Calculated properties

| Crystal | Symmetry | Method | Remark | Result | observed |
|---|---|---|---|---|---|
| ordered Mg$_{0.25}$Zn$_{0.75}$S | P$\bar{4}$3m | HSE06 | - | calculated min. direct gap 3.57 eV | Mg0.25Zn0.75S (alloy, P63mc): band gap = 3.95 eV (film, 300 K, optical transmission) |
| MnSr$_2$TeO$_6$ | P2$_1$/c | r2SCAN+U | - | maximum on-site magnetic moment 4.19 μB; saturation magnetic polarisation J$_s$ 0.00 T; ferromagnetic stabilization energy relative to the lowest competing magnetic order -28 meV per magnetic atom | - |
| VNbO$_5$ | Pnma | HSE06 | - | calculated bandgap energy 3.3 eV | - |
| Ruddlesden-Popper FeSr$_2$O$_4$ | - | r2SCAN | the magnetic order is undecided | maximum on-site magnetic moment 3.14 μB; saturation magnetic polarisation J$_s$ 0.49 T; abs((N_↑ − N_↓)/(N_↑ + N_↓)) at E$_F$ 35 %; ferromagnetic stabilization energy relative to the lowest competing magnetic order 1 meV per magnetic atom | ordered moment = 3.5 μB (for Fe, the largest in a cycloid that falls to 1.9 μB, at 1.8 K, by neutron diffraction, on a powder) |
| Tc$_2$Nb$_3$ | P4/mmm | r2SCAN+rVV10 | - | ρ 9.67 g cm⁻³; decomposition energy ΔE$_d$ (compound minus competing phases) 16 meV atom⁻¹; E$_{coh}$ per atom 7.07 eV atom⁻¹; DOS(E$_F$) 0.47 per eV per atom | - |
| AuNi$_4$Sc | F$\bar{4}$3m | r2SCAN | - | exothermicity of reaction with solid S 2.481 eV per S atom; first-step sulfur uptake by weight of starting material 4.0 % | - |
| AlCo$_2$Y$_2$ | Immm | r2SCAN | - | ρ 5.60 g cm⁻³; decomposition energy ΔE$_d$ (compound minus competing phases) 9 meV atom⁻¹; E$_{coh}$ per atom 4.53 eV atom⁻¹; DOS(E$_F$) 0.42 per eV per atom | - |
| (210) NbHf$_4$ScSi$_4$ surface | Pm | r2SCAN | - | surface energy γ 2.1 J/m² | - |
| G-phase Co$_{16}$Hf$_6$Si$_7$ | - | PBEsol+DMFT at 600 K with a fixed double counting | - | magnetic-ion contribution to the states at the poorer edge of the DMFT gap (0 if there is no gap or a wide band sets it) 0.00 %; average long-lived magnetic moment of the Co atoms from DMFT 0.23 μB | - |
| TlFeB$_2$O$_6$ | R$\bar{3}$ | derived from r2SCAN and from the RPA on formation and cohesion (on r2SCAN's orbitals) | - | RPA formation energy minus that of the density functional -0.016 eV atom⁻¹ | - |
| γ-FeLiO$_2$ | I4$_1$/amd | r2SCAN | - | mean atomic volume 9 Å3/atom | - |
| UO$_4$H$_2$ | Pbca | r2SCAN+rVV10 | - | formation energy -2.3 eV atom⁻¹ | formation enthalpy = -1533.8 kJ/mol (β, orthorhombic, 298.15 K) |
| V$_3$Mn$_2$O$_8$ | P6$_3$ | r2SCAN+U | - | formation energy -2.3 eV atom⁻¹ | - |
| W$_2$ZnCuO$_8$ | P1 | r2SCAN+U | - | bulk modulus K 126 GPa | - |
| tetragonal InLiO$_2$ | - | G0W0@r2SCAN | - | calculated direct–fundamental quasiparticle gap difference (G₀W₀, electron–hole interaction neglected) 0.65 eV | - |
| delafossite CuAlO2 | R-3m | r2SCAN | - | total magnetic moment per atom 0.0 μ_B/atom | - |
| β-MoFeO4 | C2/m | r2SCAN+U | - | ρ 4.33 g cm⁻³; decomposition energy ΔE$_d$ (compound minus competing phases) 19 meV atom⁻¹ | density = 4.368 g/cm³ (β (MnMoO4 type, monoclinic), X-ray density) |
| (100) Al$_2$ZnSe$_2$S$_2$ surface | C2 | r2SCAN+rVV10 | - | surface energy γ 0.7 J/m² | - |
| OsMo$_2$Ta$_3$ | P$\bar{3}$m1 | r2SCAN | - | mean atomic volume 16 Å3/atom | - |
| CeNiBi | F-43m | r2SCAN | - | formation energy -0.7 eV atom⁻¹ | - |
| (010) MgSr$_2$TeO$_6$ surface | C2/m | r2SCAN | - | surface energy γ 1.4 J/m² | - |
| AlZn$_2$AgTe$_4$ | I$\bar{4}$2m | G0W0 with spin-orbit coupling | - | calculated bandgap energy 2.1 eV | - |
| SnIn$_4$Co$_2$Hf$_4$ | P2/m | r2SCAN | - | total magnetic moment per atom 0.0 μ_B/atom | - |
| V$_4$Ba$_3$O$_{13}$ | C2/c | r2SCAN+U | - | modulus of rigidity (G) 15 GPa; E 41 GPa | - |
| Hf$_4$CN$_3$ | R$\bar{3}$m | r2SCAN | - | total magnetic moment per atom 0.0 μ_B/atom | - |
| NiPtF6 | R-3 | r2SCAN+U | - | maximum on-site magnetic moment 1.74 μB; saturation magnetic polarisation J$_s$ 0.24 T; ferromagnetic stabilization energy relative to the lowest competing magnetic order 1 meV per magnetic atom | saturation moment per atom = 0.136 μB (LiSbF6 type, 4.2 K, magnetization vs 1/H) |
| NiP$_4$O$_{11}$ | P2$_1$/c | r2SCAN+U+rVV10 | - | mean atomic volume 13 Å3/atom | volume = 12.85 Å³/atom (299 K, diffraction) |
| CdAg$_2$Br$_4$ | I$\bar{4}$2m | r2SCAN+rVV10 | - | calculated bandgap energy 1.9 eV | - |
| Bi$_3$SbS$_6$ | P2$_1$/m | r2SCAN+rVV10 | - | bulk modulus K 34 GPa | - |
| Cr$_2$Ag$_5$F$_{12}$ | C2/m | r2SCAN+U | - | ρ 5.32 g cm⁻³; decomposition energy ΔE$_d$ (compound minus competing phases) 51 meV atom⁻¹ | - |
| GaPt$_6$Nb | P4/mmm | r2SCAN | - | formation energy -0.6 eV atom⁻¹ | - |
| (11$\bar{2}$0) Al$_3$FeLu$_2$ surface | R$\bar{3}$m | r2SCAN | - | surface energy γ 1.6 J/m² | - |